Crystal & Symmetry & Case & experiment & Method & Remark & Result \\
\hline
Fe2VCSn & P4/mmm & - & - & DFT (r2SCAN) & not the ground state & D$_{calc}$ 7.795 g/cm3; average nearest-neighbor distance 2.137 Å; unit-cell parameter a 3.918 Å; c 4.070 Å; average distance from the V site to its 2 nearest neighbors 2.035 Å \\
AuNb$_{8}$ & I4/mmm & biaxially strained by -1% in the (001) plane & - & PET-OMAD-S (machine-learned potential) & - & V/N 17.4 Å³ per atom \\
Ca6HfS8 & Fm-3m & -3% uniaxial strain along [111] & - & DFT (PBEsol) & - & calculated E$_{g}$ (direct) 1.927 eV \\
Sn$_{3}$Au$_{3}$CoIn$_{2}$ & P3m1 & - & - & vdW-DF2 & not the ground state & net spin moment 0.18 μB/atom \\
cubic TaBiBa$_{2}$O$_{6}$ & Fm$\bar{3}$m & under 2.5 GPa & TaBiBa2O6 (R-3): band gap 3.2 eV (film, 40 nm, optical absorption) & N12-SX & - & calculated E$_{g}$ 3.86 eV \\
HfAg$_{2}$Se$_{3}$ & Cmc2$_{1}$ & - & - & MACE-MPA-0 (machine-learned potential) & - & V/N 28.5 Å³ per atom \\
Sc2Ti2BiSb & Cmmm & - & - & DFT (PBEsol) & - & V/N 20.8 Å³ per atom \\
Au7Al3 & C2/m & - & - & PET-OMat-S (machine-learned potential) & - & V/N 17.5 Å³ per atom \\
Pb4Cu4TeSSe4 & P-1 & +2.4% biaxial strain in the (100) plane & - & DFT (r2SCAN) & - & ΔE vs. the undeformed cell 3.201 meV/atom; half-trace of the in-plane stress tensor (compression negative) 0.897 GPa \\
AlFeCu$_{2}$O$_{4}$ & P$\bar{3}$m1 & biaxially strained by +2% in the (10$\bar{1}$0) plane & - & hybrid DFT (HSE06) & - & highest spin moment of any atom 1.030 μ_B \\
CoRh$_{3}$Ru$_{4}$ & Pm & biaxially strained by +1.6% in the (001) plane & - & DFT (PBEsol) & - & net spin moment 0.21 μB/atom \\
Pd5SnGe & P4/mmm & - & - & PET-OMAD-S (machine-learned potential) & - & softest optical mode frequency at q = 0 (negative if unstable) 90.74 1/cm \\